DFT results

crystal  space group  system  measured  theory  remark  result
Zn9Mn3(PO4)8  P-1  -  -  r²SCAN+U  -  energy of formation -2.28 eV per atom
Li₃Ag  Fm-3m, #225  -  -  r²SCAN+rVV10  -  net moment 0.00 μB per atom
SrZr(BO₃)₂  R-3, #148  -  -  DFT (r2SCAN)  -  lattice thermal conductivity along a at 300 K by the Boltzmann equation in r2SCAN 5.25 W/(m K); lattice thermal conductivity along b at 300 K by the Boltzmann equation in r2SCAN 5.25 W/(m K); lattice thermal conductivity along c at 300 K by the Boltzmann equation in r2SCAN 3.48 W/(m K); free path beyond which half of the heat is carried at 300 K by the Boltzmann equation in r2SCAN 16.6 nm; mean lattice thermal conductivity with one isotope of each element at 300 K by the Boltzmann equation in r2SCAN 4.73 W/(m K); share of the heat-carrying phonons' scattering that is by four-phonon collisions at 300 K by the Boltzmann equation in r2SCAN 9.2 %
Si2BP  Pna21  (110) surface  -  DFT (r2SCAN)  may be polar  surface energy 1.46 J/m²
brownmillerite-type Sr₂In₂O₅  -  -  -  Boltzmann equation in r²SCAN  -  share of the lattice thermal conductivity that is tunnelling between modes at 300 K by the Boltzmann equation in r2SCAN 18.55 %; ratio of the best direction's lattice thermal conductivity to the worst's at 300 K by the Boltzmann equation in r2SCAN 1.09; lattice thermal conductivity in its worst direction at 300 K by the Boltzmann equation in r2SCAN 2.39 W/(m K); mean width of the phonons, as a share of their frequency, at 300 K by the Boltzmann equation in r2SCAN 4.05 %; mean lattice thermal conductivity in r2SCAN at 300 K 2.5 W/(m K)
Ba₂NbN₃  C2/c, #15  -  -  DFT (r2SCAN)  -  energy of formation -1.26 eV per atom
Sc₃AsSe₂  P-3m1, #164  -  -  DFT (r2SCAN)  -  spread of the superconducting gap over the Fermi surface in r2SCAN 64 %; coherence length without defects in r2SCAN 506 nm; London penetration depth without defects in r2SCAN 48 nm; product of λ and the phonons' mean square energy in r2SCAN 181 meV²; logarithmic mean energy of the phonons that couple in r2SCAN 17.0 meV
chalcopyrite silver gallium disulfide  -  -  -  PBEsol, with the gap widened to HSE06's  -  electronic permittivity with the gap widened to HSE06's 6.0; static permittivity with the gap widened to HSE06's 9.0
Ta7Fe6  R-3m  -  -  DFT (r2SCAN)  -  net moment 0.00 μB per atom
tetragonal PbVO₃  -  -  -  DFT (r2SCAN)  -  lowest optical vibration 131 cm⁻¹
Hf₂Ni₃P₃  Pnma, #62  -  -  DFT (r2SCAN)  -  energy of formation -1.06 eV per atom
Lu₇Pd₂Te₂  Imm2, #44  -  volume 25.34 Å³/atom (diffraction)  r²SCAN+rVV10  -  volume 25.0 Å³ per atom
Cs2SbBr5  I4mm  -  -  r²SCAN+rVV10  -  volume 39.1 Å³ per atom
MgIn2GeN4  Pmn21  -  -  G₀W₀@r²SCAN, before the exciton  -  computed band gap by G0W0, before the exciton 2.36 eV
CaLa₂Ru₆P₆  Immm, #71  -  -  linear response in r²SCAN  -  electron-phonon coupling λ 0.56
In₂MoO₆  P4₂/mnm, #136  -  -  DD-r²SCANH with spin-orbit coupling  -  computed band gap 2.75 eV
RuAs₄  C2/m, #12  -  -  DFT (r2SCAN)  -  energy of formation -0.25 eV per atom
Pd₈InTe₂  C2/m, #12  -  -  DFT (r2SCAN)  -  density 10.75 g/cm³; energy above competing phases 10 meV/atom; cohesive energy 3.98 eV/atom; states at Fermi level 0.37 per eV per atom
PtGeSe  Pca21  -  -  strained cells' levels (r²SCAN, without spin-orbit coupling)  -  holes' deformation potential 2.0 eV
Ag₂CdSiS₄  I-42m, #121  -  -  DFT (r2SCAN)  -  logarithmic mean energy of the phonons that couple with 0.1 holes per atom in r2SCAN 9.4 meV
MgAgSb  F-43m  -  -  DFT (r2SCAN)  -  energy of formation -0.27 eV per atom
YRu3B2  P6/mmm  (20-21) surface  -  DFT (PBEsol)  -  work function 4.05 eV
ZnSc₆S₄  C2/m, #12  spin-orbit: if heavy  -  r²SCAN with the coupling to phonons  -  Sommerfeld coefficient γ in r2SCAN, with any correction for spin-orbit coupling 15.03 mJ/(mol K²)
CaGeN  P-3m1, #164  -  -  hybrid DFT (HSE06)  -  computed band gap 0.00 eV
TmNiGe₂  Cmcm, #63  -  -  DFT (r2SCAN)  -  plasma energy in r2SCAN 4.75 eV; resistivity at 300 K of a square wire 8 nm wide in r2SCAN 36.4 μΩ cm; phonon-limited resistivity at 77 K by Ziman's formula in r2SCAN 5.05 μΩ cm; Drude lifetime of the electrons at 300 K 8.0 fs; rise of the phonon-limited resistivity with temperature at 300 K in r2SCAN 0.353 % per K; ratio of the highest to the lowest resistivity by direction in r2SCAN 2.14
BaLaGaO₄  P2₁2₁2₁, #19  -  -  DFT (r2SCAN)  -  lattice thermal conductivity in its best direction at 300 K by the Boltzmann equation in r2SCAN 2.09 W/(m K)
Hf₂TiO₆  P4₂/mnm, #136  -  -  TASK  -  computed excess of the least direct gap over the band gap in TASK 0.00 eV
ScHf  Pmma, #51  spin-orbit: if heavy  -  the Boltzmann equation for a metal (on r²SCAN's electron-phonon coupling, with PBEsol's spin-orbit correction)  -  phonon-limited resistivity at 300 K in r2SCAN, with any correction for spin-orbit coupling 81.14 μΩ cm; phonon-limited resistivity at 300 K along the best direction in r2SCAN, with any correction for spin-orbit coupling 76.72 μΩ cm; ratio of the highest to the lowest resistivity by direction in r2SCAN, with any correction for spin-orbit coupling 1.17; mean free path of electrons at 300 K in r2SCAN, with any correction for spin-orbit coupling 2.4 nm; Drude lifetime of the electrons at 300 K in r2SCAN, with any correction for spin-orbit coupling 7.7 fs; resistivity at 300 K of a square wire 8 nm wide in r2SCAN, with any correction for spin-orbit coupling 93.8 μΩ cm
Ta₂Al₄C₅  R-3m, #166  -  -  DFT (r2SCAN)  -  bulk modulus 223 GPa
baddeleyite-type niobium(V) oxynitride  -  -  volume 10.65 Å³/atom (diffraction)  optB86b-vdW  -  volume 10.7 Å³ per atom
ordered In₀.₂Al₀.₈Sb  Imm2, #44  -  -  AMSET without the carriers' screening of phonons (r²SCAN's bands fitted to HSE06's, with spin-orbit coupling)  -  mobility of holes at 600 K by AMSET 133 cm²/(V s); peak power factor with holes at 600 K by AMSET 28.6 μW/(cm K²); Seebeck coefficient with 10¹⁹ holes per cm³ at 600 K by AMSET 339 μV/K; peak figure of merit with holes at 600 K for an assumed lattice 0.96; mobility of holes at 600 K by AMSET along the second-best axis 122 cm²/(V s); rate at which polar phonons scatter holes in the pure crystal at 600 K 27.6 per ps
TaSbO₄  Pnna, #52  -  -  DD-r²SCANH with spin-orbit coupling  -  excess of the least direct gap over the band gap by DD-r2SCANH 0.00 eV